First-principles data

Au8In [I4/mmm]
functional: PBEsol
energy of formation: -0.07 eV per atom

YFe2CoC [P4/mmm, No. 123]
functional: HSE06
volume: 13.9 Å³ per atom

In2HfBr2I4 [C2/m, No. 12], +3% biaxial strain in the (100) plane
functional: PBEsol
volume: 36.7 Å³ per atom

BaCrO4 [I41/a], -1.5% uniaxial strain along [100], other dimensions held
functional: r2SCAN
computed smallest direct gap: 2.764 eV
observed: unstrained BaCrO4 (Pnma): band gap 2.63 eV (powder, UV-visible diffuse reflectance)

Zn3HfSe2Br6 [P21/c, No. 14]
functional: PBEsol
volume: 27.3 Å³ per atom

Zr5WZn2 [I4/mmm, No. 139]
functional: PBEsol
volume: 18.8 Å³ per atom

TiWAlC [P-3m1, No. 164]
functional: PBEsol
energy of formation: -0.43 eV per atom

Ca2Ti2O5 [P4/mmm, No. 123]
functional: r2SCAN
density of states within about 0.2 eV of the Fermi level: 0.295 states/eV per atom

Ba2In2P2O [I4/mmm, No. 139]
functional: HSE06
computed band gap: 0.00 eV

B1 CaO, +1.2% uniaxial strain along [110]
functional: HSE06
density: 3.349 g/cm³
mean distance to the nearest neighbour: 2.393 Å
shortest distance from Ca to its first shell of neighbours: 2.393 Å
longest distance from Ca to its first shell of neighbours: 2.411 Å
mean transverse strain: -0.254 %
observed: unstrained CaO (rock salt, Fm-3m): density 3.346 g/cm³ (298 K, X-ray density)

Sc6WO12 [R-3], +1% uniaxial strain along [1-100]
functional: PBEsol
remark: doubtful
mean electron mass: 4.06 electron masses

CrRuIrGa [R3m, No. 160]
functional: PBEsol
shear modulus (Hill average): 132.3 GPa
Young's modulus (Hill average): 339.3 GPa
elastic constant C11: 452.9 GPa
elastic constant C12: 176.9 GPa
elastic constant C13: 151.4 GPa
elastic constant C33: 474.1 GPa